Calculated properties

With DFT (PBE), we obtain for AlNbP2Cl2 (space group P2/m) a volume of 19.4 Å³ per atom. Calculations on InBC (space group P-6m2) with PET-OMat-S (machine-learned potential) yield a volume of 12.4 Å³ per atom. Calculations on B3NPAs (space group P3m1) with PET-OMAD-S (machine-learned potential) yield a volume of 10.4 Å³ per atom. Calculations on rock-salt ScBi (space group Fm-3m) with r2SCAN meta-GGA yield a volume of 27.2 Å³ per atom. With DFT-LDA, we obtain for WSSe (space group P-3m1) a volume of 18.3 Å³ per atom. When unstrained ReB2 (P63/mmc) is measured, the volume is 9.08 Å³/atom (diffraction). With r2SCAN meta-GGA, we obtain for hexagonal ReB2 (space group P63/mmc) (+2% uniaxial strain along [1-100]) a volume of 9.2 Å³ per atom. Calculations on HfTaC2 (space group P4/mmm) (at 5 GPa) with PET-OMAD-S (machine-learned potential) yield a volume of 11.3 Å³ per atom. With DFT (PBEsol), we obtain for Mn2ZnTe3 (space group P-3m1) a volume of 21.9 Å³ per atom. Calculations on ZrTa5C6 (space group P-3m1) ([11-20] axis strained uniaxially by +1%) with r2SCAN meta-GGA yield a volume of 11.4 Å³ per atom. Measurements on unstrained CsO2 (I4/mmm) find a volume of 24.55 Å³/atom (diffraction). With SevenNet-l3i5 (machine-learned potential), we obtain for tetragonal cesium superoxide (space group I4/mmm) (biaxially strained by +1% in the (001) plane) a volume of 24.9 Å³ per atom. Calculations on ScZnInO4 (space group R3m) with DFT (PBEsol) yield a volume of 12.6 Å³ per atom. With DFT (PBE), we obtain for PtNi3Si4 (space group Pm) (biaxially strained by -0.5% in the (001) plane) a volume of 13.0 Å³ per atom. With DFT-LDA, we obtain for In3Sn2 (space group Fmmm) (biaxially strained by +2.4% in the (001) plane) a volume of 25.8 Å³ per atom. Calculations on epsilon-indium monoselenide (biaxially strained by -2% in the (0001) plane) with CHGNet 0.3.0+D3(BJ) (machine-learned potential) yield a volume of 28.6 Å³ per atom. Calculations on PbMgS2 (space group R3m) with optB88-vdW yield a volume of 28.8 Å³ per atom. With DFT (PBEsol), we obtain for TiMoCN (space group Cm) (biaxially strained by -3.6% in the (001) plane) a volume of 10.1 Å³ per atom.